At the LDA level, CsNbWO6 (space group Imma) (+4.5% biaxial strain in the (100) plane) shows a directional harmonic mean hole mass ⟨1/mh*⟩⁻¹ of 1.699 m0.

According to PET-OMat-S (machine-learned potential), InGaAl3P5 (space group Imm2) (+2.4% biaxial strain in the (010) plane, other dimensions held) has an E_strain of 13.82 meV/atom and an average in-plane stress (tensile positive) of 4.001 GPa.

Measurements on AuCd (trigonal, P31m) find a density of 14.02 g/cm³ (298 K, X-ray density, X-ray diffraction). According to PBE, AuCd (space group P6_3/mmc) (remark: doubtful) has a ρ of 11.11 g/cc.

Experiment gives unstrained WS2 (R3m) a volume of 17.74 Å³/atom (diffraction). At the PBE+D3(BJ) level, rhombohedral tungsten disulphide (+2% uniaxial strain along [0001]) shows an average volume per atom of 17.7 Å^3/atom.

According to r2SCAN, CdZnSn4O10 (space group Amm2) has an electron effective mass m* of 0.23 m0.

According to PBE0, PbMgS2 (space group I4/mcm) has a calculated minimum vertical band gap of 0.876 eV.

According to PET-OMat-S (machine-learned potential), MgCdZn2O4 (space group Pm) (+3% biaxial strain in the (100) plane) has an E_strain of 6.279 meV/atom and an average in-plane stress (tensile positive) of 2.338 GPa.

In experiments on unstrained LaTaO4 (Cmc21), the volume is 13.70 Å³/atom (diffraction). According to r2SCAN, lanthanum tantalate (LaTaO4) (space group P2/c) (+1% uniaxial strain along [001]) has an average volume per atom of 13.8 Å^3/atom.